Ba4BiTe2Br [I4/mmm], on the lattice of Sr4BiTe2Br
functional: HSEsol
computed smallest direct gap: 0.377 eV

In5Al3Sb8 [R3m]
functional: DFT (PBEsol)
remark: doubtful: the gap is so narrow that the bands may be crossed or inverted
computed smallest direct gap: 0.100 eV

orthorhombic barium disilicide [Pnma]
functional: HISS
computed smallest direct gap: 1.604 eV
measured: BaSi2 (Pnma): smallest direct gap 1.39 eV (film, 500 nm, 295 K, direct absorption edge from photocurrent spectrum)

CaLi2Na2P2 [R-3m]
functional: DFT (r2SCAN)
computed smallest direct gap: 1.881 eV

AlScN2 [C2/m]
functional: DD-RSH-CAM
computed smallest direct gap: 3.283 eV

ZrHf3Se8 [P-3m1]
functional: DFT (PBEsol)
computed smallest direct gap: 1.076 eV

arsenic sulfoiodide [P2_1/m], using the AsSBr cell parameters
functional: HSE06+D3
computed smallest direct gap: 1.984 eV

LiAgPb2Br6 [R3], on the lattice of LiAgPb2Cl6
functional: PBE0-1/3
computed smallest direct gap: 5.316 eV

GeSe2O6 [P2_1/c]
functional: SG4
computed smallest direct gap: 4.112 eV
measured: band gap 5.27 eV (powder, optical diffuse reflectance)

Rb2Zn2AsSb [P-6m2], on the lattice of K2Zn2AsSb
functional: DFT (r2SCAN)
remark: doubtful: the gap is so narrow that the bands may be crossed or inverted
computed smallest direct gap: 0.075 eV

MgZn5Te6 [P3m1], +0.8% biaxial strain in the (10-10) plane
functional: DFT (PBEsol)
computed smallest direct gap: 1.169 eV

Zn2STe [P3m1], [0001] axis strained uniaxially by -1.5%
functional: N12
computed smallest direct gap: 0.571 eV

WMoS6 [P4/n]
functional: DD-r2SCANH
computed smallest direct gap: 2.019 eV

GaCsH4 [F-43m]
functional: hybrid DFT (HSE06)
computed smallest direct gap: 5.886 eV

InTl2CsCl6 [R3], using the CsK2InCl6 cell parameters
functional: hybrid DFT (HSE06)
computed smallest direct gap: 4.674 eV

Ag2HgGeSe2Te2 [Fmm2], +3% uniaxial strain along [100]
functional: DFT (r2SCAN)
remark: doubtful: the gap is so narrow that the bands may be crossed or inverted
computed smallest direct gap: 0.064 eV